Simulation summary

When Pb3Au2Zn2P4 (P-3m1, trigonal) is calculated with PET-OMat-S (machine-learned potential), the elastic stiffness constant C44 is 26.25 GPa, the Poisson's ratio ν_H in the Hill approximation is 0.335, the longitudinal acoustic velocity (polycrystalline average) is 3.345 km/s, the v_t (polycrystal) is 1.665 km/s and the Debye temperature from elastic constants is 197.9 K.
We ran PET-OMat-S (machine-learned potential) on MnFe2Co4Pt2 (P3m1, trigonal) and found that its elastic stiffness constant C44 is 16.41 GPa, its Poisson's ratio ν_H in the Hill approximation is 0.402, its longitudinal acoustic velocity (polycrystalline average) is 4.199 km/s, its v_t (polycrystal) is 1.701 km/s and its Debye temperature from elastic constants is 246.2 K.
When Cs2Cd2PBi (P4mm, tetragonal) is calculated with PET-OMAD-S (machine-learned potential), the elastic stiffness constant C44 is 10.79 GPa, the Poisson's ratio ν_H in the Hill approximation is 0.226, the longitudinal acoustic velocity (polycrystalline average) is 2.380 km/s, the v_t (polycrystal) is 1.417 km/s and the Debye temperature from elastic constants is 146.2 K.
When RuPtAl2 (P4/mmm, tetragonal) is calculated with PET-OMat-S (machine-learned potential), the elastic stiffness constant C44 is 109.1 GPa, the Poisson's ratio ν_H in the Hill approximation is 0.270, the longitudinal acoustic velocity (polycrystalline average) is 5.653 km/s, the v_t (polycrystal) is 3.174 km/s and the Debye temperature from elastic constants is 437.1 K.
We ran PET-OMat-S (machine-learned potential) on TaMoSi2C4 (P3m1, trigonal) and found that its elastic stiffness constant C44 is 41.97 GPa, its Poisson's ratio ν_H in the Hill approximation is 0.333, its longitudinal acoustic velocity (polycrystalline average) is 6.736 km/s, its v_t (polycrystal) is 3.369 km/s and its Debye temperature from elastic constants is 491.3 K.
We ran MACE-MPA-0 (machine-learned potential) on Zr2VAu (P4/mmm, tetragonal) and found that its elastic stiffness constant C44 is 38.96 GPa, its Poisson's ratio ν_H in the Hill approximation is 0.351, its longitudinal acoustic velocity (polycrystalline average) is 3.805 km/s, its v_t (polycrystal) is 1.821 km/s and its Debye temperature from elastic constants is 227.7 K.
We ran SevenNet-0 (machine-learned potential) on Ca2MnRh3 (R-3m, rhombohedral) and found that its elastic stiffness constant C44 is 17.04 GPa, its Poisson's ratio ν_H in the Hill approximation is 0.392, its longitudinal acoustic velocity (polycrystalline average) is 4.265 km/s, its v_t (polycrystal) is 1.796 km/s and its Debye temperature from elastic constants is 229.2 K.
When LaCoSn (P4/nmm, tetragonal) is calculated with DFT-PBEsol, the elastic stiffness constant C44 is 8.03 GPa and the Poisson's ratio ν_H in the Hill approximation is 0.350.
When BaYCu2Pb2 (P-3m1) is calculated with PET-OMat-S (machine-learned potential), the elastic stiffness constant C44 is 21.88 GPa, the Poisson's ratio ν_H in the Hill approximation is 0.252, the longitudinal acoustic velocity (polycrystalline average) is 3.220 km/s, the v_t (polycrystal) is 1.854 km/s and the Debye temperature from elastic constants is 204.7 K.
We ran SevenNet-l3i5+D3(BJ) (machine-learned potential) on Rb5RhTeO2 (P4/mmm, tetragonal) (cell parameters taken from Rb5RhSeO2) and found that its elastic stiffness constant C44 is 7.27 GPa, its Poisson's ratio ν_H in the Hill approximation is 0.332, its longitudinal acoustic velocity (polycrystalline average) is 3.182 km/s, its v_t (polycrystal) is 1.597 km/s and its Debye temperature from elastic constants is 168.1 K.
When InGa2BP4 (R3m, rhombohedral) is calculated with DFT-PBEsol, the elastic stiffness constant C44 is 43.14 GPa, the Poisson's ratio ν_H in the Hill approximation is 0.271, the empirical Vickers hardness estimate is 7.143 GPa, the longitudinal acoustic velocity (polycrystalline average) is 5.971 km/s, the v_t (polycrystal) is 3.349 km/s and the Debye temperature from elastic constants is 414.8 K.
When Ge4SO7 (R3) is calculated with MACE-MPA-0 (machine-learned potential), the elastic stiffness constant C44 is 101.1 GPa, the Poisson's ratio ν_H in the Hill approximation is 0.341, the longitudinal acoustic velocity (polycrystalline average) is 6.812 km/s, the v_t (polycrystal) is 3.344 km/s and the Debye temperature from elastic constants is 513.0 K.
When InAl4As4Sb (I-4m2, tetragonal) (cell parameters taken from GaAl4As4Sb) is calculated with PET-OMat-S (machine-learned potential), the elastic stiffness constant C44 is 42.96 GPa, the Poisson's ratio ν_H in the Hill approximation is 0.303, the longitudinal acoustic velocity (polycrystalline average) is 5.162 km/s, the v_t (polycrystal) is 2.741 km/s and the Debye temperature from elastic constants is 312.5 K.
We ran PET-OMat-S (machine-learned potential) on Ta3Ni4 (I4/mmm, tetragonal) and found that its elastic stiffness constant C44 is 91.20 GPa and its Poisson's ratio ν_H in the Hill approximation is 0.343.
When stannous telluride (P63/mmc, hexagonal) (cell parameters taken from PbTe) is calculated with PET-MAD-S 1.6 (machine-learned potential), the elastic stiffness constant C44 is 26.79 GPa, the Poisson's ratio ν_H in the Hill approximation is 0.239, the longitudinal acoustic velocity (polycrystalline average) is 3.092 km/s, the v_t (polycrystal) is 1.811 km/s and the Debye temperature from elastic constants is 182.0 K. As measured, unstrained SnTe (Fm-3m) has a Poisson's ratio of 0.267 (isotropic average of measured elastic constants), a longitudinal speed of sound of 3005 m/s and a transverse speed of sound of 1838 m/s. As measured, unstrained SnTe (phase not stated) has a Debye temperature of 141 K (85 to 250 K, from 125Te recoil-free fraction, Debye model, Mössbauer recoil-free fraction).
When Pd3Hf (Pm-3m, cubic) is calculated with DFT-PBEsol, the elastic stiffness constant C44 is 114.3 GPa, the Poisson's ratio ν_H in the Hill approximation is 0.296, the longitudinal acoustic velocity (polycrystalline average) is 5.014 km/s, the v_t (polycrystal) is 2.701 km/s and the Debye temperature from elastic constants is 360.8 K.
We ran PET-OMat-S (machine-learned potential) on MgLu2S3 (P-3m1, trigonal) and found that its elastic stiffness constant C44 is 66.19 GPa, its Poisson's ratio ν_H in the Hill approximation is 0.271, its longitudinal acoustic velocity (polycrystalline average) is 4.726 km/s, its v_t (polycrystal) is 2.650 km/s and its Debye temperature from elastic constants is 328.7 K.
When AgGa6Sn (P4/mmm, tetragonal) is calculated with PET-MAD-S 1.6 (machine-learned potential), the elastic stiffness constant C44 is 1.31 GPa and the Poisson's ratio ν_H in the Hill approximation is 0.471.
We ran SevenNet-0 (machine-learned potential) on Ta4Nb5 (P-3m1, trigonal) and found that its elastic stiffness constant C44 is 18.69 GPa, its Poisson's ratio ν_H in the Hill approximation is 0.476, its longitudinal acoustic velocity (polycrystalline average) is 4.058 km/s, its v_t (polycrystal) is 0.874 km/s and its Debye temperature from elastic constants is 112.9 K.
We ran SevenNet-l3i5 (machine-learned potential) on CdGeTeO6 (P312, trigonal) and found that its elastic stiffness constant C44 is 30.65 GPa, its Poisson's ratio ν_H in the Hill approximation is 0.315, its longitudinal acoustic velocity (polycrystalline average) is 5.361 km/s, its v_t (polycrystal) is 2.787 km/s and its Debye temperature from elastic constants is 399.3 K.
When SrTlO6Br (P312) is calculated with DFT-PBEsol, the elastic stiffness constant C44 is 32.14 GPa, the Poisson's ratio ν_H in the Hill approximation is 0.326, the longitudinal acoustic velocity (polycrystalline average) is 4.624 km/s, the v_t (polycrystal) is 2.348 km/s and the Debye temperature from elastic constants is 320.9 K.
When Ag7Cu (I4/mmm, tetragonal) is calculated with DFT-r2SCAN, the elastic stiffness constant C44 is 44.74 GPa, the Poisson's ratio ν_H in the Hill approximation is 0.371, the longitudinal acoustic velocity (polycrystalline average) is 3.802 km/s, the v_t (polycrystal) is 1.719 km/s and the Debye temperature from elastic constants is 226.3 K.
We ran DFT-PBEsol on TiV5Cr2 (I4/mmm, tetragonal) and found that its elastic stiffness constant C44 is 21.93 GPa, its longitudinal acoustic velocity (polycrystalline average) is 6.146 km/s, its v_t (polycrystal) is 2.377 km/s and its Debye temperature from elastic constants is 343.3 K.
We ran DFT-PBEsol on VNi2Si2 (I4/mmm) and found that its elastic stiffness constant C44 is 64.53 GPa and its highest spin moment of any atom is 0.761 μ_B.